Calculated properties

- Be4CdTe5 (beryllium cadmium telluride) (space group I-4m2, no. 119): HSE06 hybrid DFT a 4.075 Å, unit cell dimension c 29.64 Å, mass density 5.309 g/cc, mean NN distance 2.488 Å, min. Be–1NN distance 2.446 Å, maximum first-shell Be–neighbour separation r_max 2.466 Å
- InSe (indium selenide) (space group C2/m, no. 12), (100) in-plane biaxial strain of +1.5%: HSE06+D3 a 11.46 Å, lattice constant b 4.134 Å, unit cell dimension c 5.190 Å, mass density 5.541 g/cc, mean NN distance 2.671 Å, min. In–1NN distance 2.671 Å; vs measured: unstrained InSe (phase not stated): density = 5.55 g/cm³
- Mg3VO4 (space group P2/c), -3.6% biaxial strain in the (100) plane: HSE06 hybrid DFT a 5.260 Å, lattice constant b 5.769 Å, unit cell dimension c 4.966 Å, mass density 4.362 g/cc, mean NN distance 2.051 Å, min. Mg–1NN distance 2.030 Å
- ScIr2NiB (scandium iridium nickel boride) (space group P4/mmm, no. 123): r2SCAN meta-GGA a 4.111 Å, unit cell dimension c 3.909 Å, mass density 12.54 g/cc, mean NN distance 2.171 Å
- SbNO (space group Cc, no. 9), (001) in-plane biaxial strain of -0.5%: r2SCAN meta-GGA a 7.801 Å, lattice constant b 7.801 Å, unit cell dimension c 5.288 Å, mass density 4.171 g/cc, mean NN distance 1.931 Å, min. Sb–1NN distance 1.926 Å
- CsCl-type IrGa (space group Pm-3m): r2SCAN meta-GGA a 3.029 Å, mass density 15.65 g/cc, mean NN distance 2.623 Å, mean Ir–neighbor distance (8 nearest neighbors) 2.623 Å; vs measured: a = 3.004 Å (diffraction)
- Ca2LaNbO6 (calcium lanthanum niobium oxide) (space group R3, no. 146), (0001) in-plane biaxial strain of +2%: r2SCAN meta-GGA a 5.887 Å, unit cell dimension c 14.67 Å, mass density 4.617 g/cc, mean NN distance 2.113 Å, min. Nb–1NN distance 1.956 Å, maximum first-shell Nb–neighbour separation r_max 2.096 Å
- Au2Cu2SnSb (gold copper tin antimonide) (space group I4mm, no. 107), (001) in-plane biaxial strain of +2%: r2SCAN meta-GGA a 4.295 Å, unit cell dimension c 12.21 Å, mass density 11.23 g/cc, mean NN distance 2.683 Å, min. Sb–1NN distance 2.768 Å, maximum first-shell Sb–neighbour separation r_max 3.045 Å
- Cu2SiS3 (space group Cmc21, no. 36): GGA-PBEsol a 10.82 Å, lattice constant b 6.296 Å, unit cell dimension c 6.007 Å, mass density 4.078 g/cc, mean NN distance 2.169 Å; vs measured: a = 3.684, c = 6.004 Å (high-temperature form, 298 K, on the paper's own axes), density = 3.81 g/cm³ (high-temperature form)
- Ge4RuP4 (space group P1, no. 1): HSE06 hybrid DFT a 5.066 Å, lattice constant b 5.765 Å, unit cell dimension c 6.326 Å, mass density 5.282 g/cc, mean NN distance 2.338 Å, min. P–1NN distance 2.297 Å
- MgZn2S3 (space group P31m): r2SCAN meta-GGA a 6.716 Å, unit cell dimension c 6.330 Å, mass density 3.374 g/cc, mean NN distance 2.350 Å
- Pb3SnS4 (space group R-3m): r2SCAN meta-GGA a 4.196 Å, unit cell dimension c 41.13 Å, mass density 6.899 g/cc, mean NN distance 2.958 Å, min. Pb–1NN distance 2.980 Å, maximum first-shell Pb–neighbour separation r_max 2.987 Å